{"formula": "tantala", "sg": "Cmmm", "case": "[010] axis strained uniaxially by +1.6%", "xc": "PBEsol", "maximum first-shell O–neighbour separation r_max [Å]": 2.227, "average lateral strain [%]": -0.456}
{"formula": "Sr2ZrRuO6", "sg": "P4/mmm", "xc": "SevenNet-l3i5 (machine-learned potential)", "isotropic shear modulus μ (Hill approximation) [GPa]": 76.54, "E_Hill [GPa]": 199.1, "elastic stiffness coefficient c11 [GPa]": 270.7, "elastic stiffness coefficient c12 [GPa]": 153.2, "elastic stiffness coefficient c13 [GPa]": 90.59, "elastic stiffness coefficient c33 [GPa]": 291.5}
{"formula": "NaBe2BO3F2", "sg": "R32", "xc": "PBE", "electron effective mass [m0]": 0.61}
{"formula": "Ba2FeTaO6", "sg": "P4/mmm", "case": "-2.4% uniaxial strain along [100]", "xc": "PBE", "remark": "not the ground state", "volume [Å³ per atom]": 13.8}
{"formula": "V6PtPd", "sg": "Pm-3", "case": "+0.75% biaxial strain in the (001) plane", "xc": "MACE-MPA-0 (machine-learned potential)", "strain energy per atom [meV atom⁻¹]": 1.463, "mean in-plane stress σ_∥ (positive = tensile) [GPa]": 2.199}
{"formula": "InAlAsSb", "sg": "Pmm2", "case": "+0.5% (001) biaxial strain", "xc": "PBE", "unit cell dimension a [Å]": 4.367, "unit cell dimension b [Å]": 4.409, "c-axis lattice parameter [Å]": 6.153, "calculated density [g/cm3]": 4.745, "mean distance to the closest neighbouring atom [Å]": 2.618, "shortest Al nearest-neighbour distance [Å]": 2.551}
{"formula": "Ca2TiGeN4", "sg": "I-4", "case": "-3% biaxial strain in the (001) plane", "xc": "PBEsol", "strain component in the direction normal to (001) [%]": 7.489}
{"formula": "HfNbTi2O8", "sg": "Cmm2", "case": "under uniaxial strain of +2% in the [100] direction, other dimensions fixed", "xc": "PBEsol", "mean distance to the closest neighbouring atom [Å]": 1.986, "shortest O nearest-neighbour distance [Å]": 1.943, "maximum first-shell O–neighbour separation r_max [Å]": 2.080}
{"formula": "B2 cesium chloride", "experiment": "band gap = 8.3 eV", "xc": "MS2", "theoretical electronic band gap [eV]": 5.86}
{"formula": "Zr2TaNbN4", "sg": "Pmm2", "xc": "optB88-vdW", "volume [Å³ per atom]": 11.5}
{"formula": "delafossite cuprous aluminate", "sg": "R-3m", "case": "-1.6% (0001) biaxial strain", "experiment": "unstrained CuAlO2 (R-3m): volume = 10.04 Å³/atom (diffraction)", "xc": "PBEsol", "volume [Å³ per atom]": 9.7}
{"formula": "InAl2As2Sb", "sg": "Imm2", "case": "[001] axis strained uniaxially by -2%", "xc": "r2SCAN", "electron effective mass [m0]": 0.10}
{"formula": "Ba2HfRuO6", "sg": "Fm-3m", "case": "[001] axis strained uniaxially by -0.75%", "xc": "r2SCAN", "volume [Å³ per atom]": 13.5}
{"formula": "HgPbO3", "sg": "R32", "case": "+2% (0001) biaxial strain", "xc": "AM05", "remark": "doubtful", "average DOS within approximately ±0.2 eV of the Fermi level [states/eV per atom]": 0.129}
{"formula": "vacancy-ordered double perovskite cesium chloroplatinate", "experiment": "a = 10.215 Å (299 K, X-ray powder diffraction), density = 4.197 g/cm³", "xc": "PBEsol", "unit cell dimension a [Å]": 10.18, "calculated density [g/cm3]": 4.239, "mean distance to the closest neighbouring atom [Å]": 2.610}
{"formula": "Sr2OsGaO6", "sg": "Fm-3m", "xc": "r2SCAN", "remark": "not the ground state", "E_form [eV/atom]": -2.29}
{"formula": "MgVAsO6", "sg": "Cm", "xc": "PBE0", "theoretical smallest direct gap [eV]": 4.652}
{"formula": "PtAgCuAl", "sg": "Pmmm", "xc": "PBEsol", "E_form [eV/atom]": -0.38}
{"formula": "In2GaAl3N6", "sg": "Cm", "case": "[100] axis strained uniaxially by +1.2%", "xc": "PBEsol", "volume [Å³ per atom]": 12.2}
{"formula": "PbAl2SnO6", "sg": "R32", "xc": "PBE", "remark": "doubtful", "average DOS within approximately ±0.2 eV of the Fermi level [states/eV per atom]": 0.087}
{"formula": "PbSnSe2", "sg": "R-3m", "xc": "PET-OMat-S (machine-learned potential)", "K_0 [GPa]": 46}
{"formula": "ordered Cd0.5Zn0.5S", "sg": "P3m1", "case": "+3% (0001) biaxial strain", "xc": "PET-MAD-S 1.6 (machine-learned potential)", "volume [Å³ per atom]": 23.2}
{"formula": "In4As3P", "sg": "P-43m", "xc": "PBE+D2", "theoretical electronic band gap [eV]": 0.00}
{"formula": "ordered Hf0.5Zr0.5O2", "sg": "Cmmm", "case": "+3% (001) biaxial strain", "xc": "SCAN", "strain energy per atom [meV atom⁻¹]": 23.92, "mean in-plane stress σ_∥ (positive = tensile) [GPa]": 10.39}